DFT results

compound	space group	system	measured	functional	remark	result
Ge7Si4C3	R3m	-	-	GFN1-xTB (tight binding)	-	DOS near EF (about ±0.4 eV) 0.139 states/eV per atom
AgBS2	C2/c	-	-	DFT (r2SCAN)	-	formation energy per atom -0.3 eV atom⁻¹
rhombohedral Sb2Te3	-	-	band gap = 0.3 eV (rhombohedral)	CAM-B3LYP	-	computed largest spacing between adjacent energy levels near the Fermi level 2.342 eV; computed HOMO-LUMO gap 2.342 eV
CsRbCd2P2	P-3m1	C(P) defect, 1 out of 8	-	MS1	doubtful: it includes the strain energy of another functional's geometry	energy of substitution 4.8 eV
K2NiO2	-	(110) surface slab, thickness ~11 Å, Fe replacing the outermost Ni atoms	-	DFT (PBEsol)	-	mean nearest-neighbour distance 2.087 Å; separation of the outermost nuclei along the surface normal 8.980 Å; nearest-neighbour distance from a substitution site to the rest of the slab 1.732 Å
RuNi2Cu(11-20) surface	R3m	3.8 Å slab	-	DFT (PBEsol)	doubtful	net spin moment 0.4 μB per atom
Cs2AgNbSe4	Fddd	Sn(Nb) defect, 1 out of 4	-	DFT (PBEsol)	-	computed largest spacing between adjacent energy levels near the Fermi level 1.681 eV; computed HOMO-LUMO gap 0.000 eV
CaBe2P2(10-11) surface	P-3m1	8.7 Å slab	-	DFT (PBEsol)	-	E_surf 0.6 J/m2
Cd3ZnS3Te	R3m	Se(Te) defect, 1 out of 4	-	hybrid DFT (HSE06)	doubtful: it includes the strain energy of another functional's geometry	energy of substitution -0.6 eV
CdZn4SeTe4	Cm	Hg(Cd) defect, 1 out of 5	-	B3LYP	-	computed largest spacing between adjacent energy levels near the Fermi level 2.160 eV; computed HOMO-LUMO gap 2.160 eV
NbW3S6Se2	Imm2	vanadium-for-W substitution (next to 6 S), 1 out of 6	-	GFN1-xTB (tight binding)	doubtful: it relaxed to a cell whose proportions differ from the given one's by over 8%	DOS near EF (about ±0.4 eV) 0.535 states/eV per atom
CaLaPTe(11-20) surface	R3m	19.5 Å slab	-	DFT (PBEsol)	-	computed VBM–CBM gap 0.6 eV
LuVO4	C2/c	-	LuVO4 (I41/amd): band gap = 3.79 eV (normal-incidence reflectance maximum)	r2SCAN0	-	computed largest spacing between adjacent energy levels near the Fermi level 5.394 eV; computed HOMO-LUMO gap 5.394 eV
PtNi3(100) surface	I4/mmm	5.4 Å slab	-	optB88-vdW	-	DOS near EF (about ±0.2 eV) 1.630 states/eV per atom; spin polarization near the Fermi level -63.17 %; maximum atom-resolved spin moment 0.756 Bohr magnetons
Pd3As2	Ibam	(010) surface, 15.4 Å film	-	DFT (r2SCAN)	-	E_surf 0.7 J/m2
TiCu4ZnAl2	P4/mmm	Al(Zn)^× defect, calculated in a cell of 32 atoms	-	vdW-DF2	-	DOS near EF (about ±0.4 eV) 0.398 states/eV per atom
Y3In3Se5S	Cm	-	-	DFT (PBEsol)	-	mean atomic volume 27 Å³/atom
ZrSe3	-	2D slab	-	DFT (r2SCAN)	-	unit cell dimension a 3.779 Å; lattice constant b 5.485 Å; separation of the outermost nuclei along the surface normal 6.213 Å
Cd3Tl2Sb3	P-1	-	-	M06-SX	-	computed largest spacing between adjacent energy levels near the Fermi level 0.462 eV; computed HOMO-LUMO gap 0.462 eV
Ag3Cu	P4/nmm	-	-	r2SCAN-L	-	DOS near EF (about ±0.2 eV) 0.281 states/eV per atom
NbRhAs2(100) surface	Pnma	8.5 Å slab	-	hybrid DFT (HSE06)	doubtful: it includes the strain energy of another functional's geometry	E_surf 1.8 J/m2
Ba3Ga2	-	(110) surface slab, thickness ~12 Å, Eu replacing the outermost Ba atoms	-	DFT (r2SCAN)	-	net spin moment 0.8 μB per atom
Nb5B2P	Fmmm	C(P) defect, 1 out of 4	-	r2SCAN+D3(BJ)-ATM+SOC	doubtful: it includes the strain energy of another functional's geometry	energy of substitution 3.4 eV
inverse Heusler Mn2CoGe	F-43m	Ni(Ge) defect, 1 out of 8	-	MACE-MPA-0 (machine-learned potential)	-	energy of substitution 1.1 eV
Rb2LiInF6	Fm-3m	Ca(Rb) defect, 1 out of 8	-	hybrid DFT (HSE06)	-	computed largest spacing between adjacent energy levels near the Fermi level 5.136 eV; computed HOMO-LUMO gap 1.594 eV; total magnetization of the cell 1 Bohr magnetons; maximum atom-resolved spin moment 0.211 Bohr magnetons
FeAl2	Fddd	V(Fe)^× defect, calculated in a cell of 48 atoms	-	hybrid DFT (HSE06)	-	computed HOMO-LUMO gap 0.135 eV
Zr2MnIr2CuAl2	P-4m2	Ag(Ir) defect (site 1 of 2), 1 out of 8	-	PET-MAD-S 1.6 (machine-learned potential)	-	energy of substitution 2.5 eV
Y2RhAl4Ge2(100) surface	I4/mmm	8.3 Å slab	-	r2SCAN+SOC	-	vacuum work function 4.0 eV
CaAuZn2Ge	I4mm	-	-	rev-vdW-DF2	-	DOS near EF (about ±0.4 eV) 0.335 states/eV per atom
MgCN2	R-3m	Ga(Mg) defect, 6.25% Ga-doped	-	HLE17	-	total magnetization of the cell 0.991 Bohr magnetons; maximum atom-resolved spin moment 0.412 Bohr magnetons
Hf2NbGa	P4/mmm	-	-	DFT (r2SCAN)	-	formation energy per atom -0.3 eV atom⁻¹
Fe4Pd5	I4/mmm	Cr(Fe) defect, 1 out of 12	-	DFT (PBEsol)	-	DOS near EF (about ±0.4 eV) 1.033 states/eV per atom; spin polarization near the Fermi level -33.34 %; total magnetization of the cell 38.95 Bohr magnetons; maximum atom-resolved spin moment 3.024 Bohr magnetons